First-principles data

CsSrI3 (#63) by HSE06 (remark: without LO-TO splitting) → highest-frequency Γ mode without LO–TO splitting 127 cm⁻¹
HgTl2SnI4 (#12) by r2SCAN → calculated band-gap energy 1.78 eV
ScRhZn4 (F-43m), +2.4% uniaxial strain along [001], other dimensions held by PBEsol → strain-induced change in total energy 6.052 meV/atom, uniaxial stress (tension positive) 5.564 GPa
ScCoFeGe2 (#119), -2.25% isotropic strain within the (001) plane by r2SCAN → lowest zone-center optical phonon frequency (negative if imaginary) 142.4 cm⁻¹
Cu2Ga2STe3 (C2), +2% biaxial strain in the (001) plane by PBEsol (remark: without LO-TO splitting) → highest-frequency Γ mode without LO–TO splitting 289 cm⁻¹
D022 TaAl3 (I4/mmm), +1% biaxial strain in the (001) plane by HISS+SOC → lowest zone-center optical phonon frequency (negative if imaginary) 168.8 cm⁻¹
BaIBr (#62) by rev-vdW-DF2 → cell volume per atom 38.1 Å^3/atom
TaRh5 (#189) by PET-MAD-S 1.6 (machine-learned potential) → G_H 113.1 GPa, isotropic Young's modulus in the Voigt–Reuss–Hill (VRH) scheme 294.7 GPa, elastic stiffness constant C11 400.8 GPa, elastic stiffness constant C12 176.1 GPa, elastic stiffness constant C13 156.5 GPa, elastic stiffness constant C33 461.8 GPa
galena (PbS) by MACE-MPA-0 (machine-learned potential) → cell volume per atom 27.3 Å^3/atom [experiment: volume = 26.15 Å³/atom (diffraction)]
CuAl5 (#123) by MACE-MPA-0 (machine-learned potential) → cell volume per atom 15.5 Å^3/atom
Sn2ZrSe6 (#148) by vdW-DF2 → calculated band-gap energy 0.00 eV
LiLuC2O6 (#148), uniaxial strain ∥ [0001]: +2.4% by r2SCAN+D4 → ε_s 10.9
ordered GaAs0.8Sb0.2 (#119) by MACE-MPA-0 (machine-learned potential) (remark: without LO-TO splitting) → highest-frequency Γ mode without LO–TO splitting 246 cm⁻¹
Sr2SiO4 (#139) by PBEsol → cell volume per atom 11.8 Å^3/atom
Ca2P2O7 (#12) by MACE-MPA-0 (machine-learned potential) → E_form -2.93 eV atom⁻¹ [experiment: Ca2P2O7 (phase not stated): formation enthalpy = -797 kcal/mol (308 K)]
CsRbTe (#216) by PET-OMAD-S (machine-learned potential) → lowest zone-center optical phonon frequency (negative if imaginary) 61.71 cm⁻¹